1. VSi2C3 in P3m1: PBEsol+DMFT computed band gap 0.00 eV
2. Au3Cu in I4/mmm, #139: HSE06 computed band gap 0.00 eV [experiment: Au3Cu (ordered L1_2, Pm-3m): band gap = 0 eV (metallic, no gap)]
3. MoPt2-type WPt2, pressure: 8 GPa: v2-sregTM computed band gap 0.00 eV
4. SbSCl in P3m1, #156: HSE06+D3(BJ) computed band gap 1.75 eV
5. KBiSe2 in R3m, #160, pressure: 3 GPa: HSE06 computed band gap 1.68 eV [experiment: KBiSe2 (R-3m) at ambient pressure: band gap = 1.09 eV (powder, diffuse reflectance)]
6. PtSi4C4Sn in P3m1, #156, +1.5% (11-20) biaxial strain: HSE12s+SOC computed band gap 0.00 eV
7. Cu2ZnSnSeTe3 in Cm, +3% biaxial strain in the (001) plane, other dimensions held: HSE06 (remark: doubtful) computed band gap 0.45 eV
8. Ni2Ga2Sn in P-3m1, #164: PBEsol computed band gap 0.00 eV